Simulation summary

MgZn4Al2 (C2/m, no. 12)
functional: optPBE-vdW
calculated band-gap energy: 0.00 eV

zinc-blende beryllium monosulfide, under uniaxial strain of -1% in the [110] direction
functional: HSE06
calculated band-gap energy: 4.07 eV
experiment: unstrained BeS (F-43m): band gap 5.5 eV

Ti2FeSn3 (Cmmm, no. 65)
functional: r²SCAN
remark: not the ground state; doubtful
calculated band-gap energy: 0.00 eV

Al4BP5 (R3m)
functional: MN15-L
calculated band-gap energy: 1.65 eV

Rb2PdH6 (Fm-3m, no. 225), under uniaxial strain of -1.6% in the [110] direction
functional: M05-2X
calculated band-gap energy: 6.62 eV

TiNiAl2 (Cmcm, no. 63), lattice fixed to that of ScNiAl2
functional: HSE06
calculated band-gap energy: 0.00 eV

MoW3O12 (Cm, no. 8)
functional: PBEsol
calculated band-gap energy: 1.17 eV

CsPSSe2 (Immm), -1.6% uniaxial strain along [100]
functional: PBEsol
calculated band-gap energy: 1.07 eV

TiNbNi2Zn2 (P-3m1, no. 164), pressure: 10 GPa
functional: rVV10
calculated band-gap energy: 0.00 eV

BaLaCoS4 (I4mm)
functional: PBEsol+SOC
calculated band-gap energy: 0.00 eV

SnGe2 (P-3m1)
functional: r²SCAN
calculated band-gap energy: 0.00 eV

ZrCu2Si2 (Fmmm, no. 69)
functional: HSE06
calculated band-gap energy: 0.00 eV

Sr2IrRuFe2Sn4 (C222, no. 21), lattice fixed to that of Sr2IrRuFe2Ge4
functional: HSEsol
calculated band-gap energy: 0.00 eV

Ba2PtCu (Amm2, no. 38)
functional: PBEsol
calculated band-gap energy: 0.00 eV

MoP (molybdenum monophosphide) (P-6m2, no. 187), (0001)-plane biaxial strain: +1%
functional: MS2
calculated band-gap energy: 0.00 eV
experiment: unstrained MoP (P-6m2): band gap 0 eV (a metal, no gap)

Ag2PbO2 (silver plumbite) (C2/c, no. 15), (010)-plane biaxial strain: +1.2%
functional: DD-PBE0
calculated band-gap energy: 2.27 eV